First-principles data

In experiments on TiO2 (P42/mnm), the volume is 10.41 Å³/atom (diffraction). When rutile (titanium dioxide) is calculated with rigid-ion Morse (force field), the atomic volume is 10 Å³ per atom.
We ran r²SCAN on a two-dimensional crystal of molybdenum disulfide (remark: doubtful: it includes the strain energy of another functional's geometry) and found that its ΔE_f is -1.0 eV per atom.
We ran SevenNet-0 (machine-learned potential) on SnZrO4 (P2_1/c, No. 14) and found that its atomic volume is 13 Å³ per atom.
We ran r²SCAN on bismuth antimonide (P2/m, No. 10) (3/3 SL) and found that its atomic volume is 34 Å³ per atom.
When ZnHgSe2 (P6_3mc, No. 186) is calculated with mBJ, the calculated band gap E_g is 0.9 eV.
We ran GGA-PBEsol on PdPtSi2 (P2_1/m, No. 11) (remark: doubtful: it includes the strain energy of another functional's geometry) and found that its ΔE_f is -0.7 eV per atom.
We ran SCAN on TiHfCN (P3m1, No. 156) and found that its average DOS within approximately ±0.4 eV of the Fermi level is 0.340 states/eV per atom.
We ran r²SCAN on SnCuAg2 (Pm, No. 6) and found that its average DOS within approximately ±0.4 eV of the Fermi level is 0.249 states/eV per atom.
When Fe2Al (Fd-3m, No. 227) is calculated with GGA-PBEsol, the ΔE_f is -0.1 eV per atom.
We ran GGA-PBE on Li3PSe2S2 (P-42m, No. 111) (2/2 SL) and found that its ΔE_f is -0.9 eV per atom.
When NiCoRhRu (Pm, No. 6) (1/1 SL) is calculated with GGA-PBEsol, the mass per unit volume is 11.02 g/cm³, the average nearest-neighbor distance ⟨d_NN⟩ is 2.477 angstrom, the length of lattice vector a is 4.540 angstrom, the length of lattice vector b is 2.619 angstrom, the unit-cell edge length c is 8.153 angstrom and the ∠(a, c) of the conventional cell is 90.02 deg.
When PbSnSeTe (P2/m, No. 10) (1/1 SL) is calculated with GGA-PBEsol, the atomic volume is 30 Å³ per atom.
When Al2Ga2SiCO2 (P3m1, No. 156) (1/1 SL) is calculated with GGA-PBE, the average DOS within approximately ±0.4 eV of the Fermi level is 0.246 states/eV per atom.
When AlInPSb (P3m1, No. 156) is calculated with MACE-MPA-0 (machine-learned potential), the ΔE_f is -0.2 eV per atom.
We ran HSE on a two-dimensional crystal of HgPbTe2 (parallel-stacked bilayer, Te on top of Te) (remark: doubtful) and found that its conduction band minimum below the vacuum level is 4.4 eV.
When a two-dimensional crystal of vanadium disulfide (bilayer, 180° twist, S on top of S) is calculated with PBE+D3(BJ), the workfunction is 5.5 eV.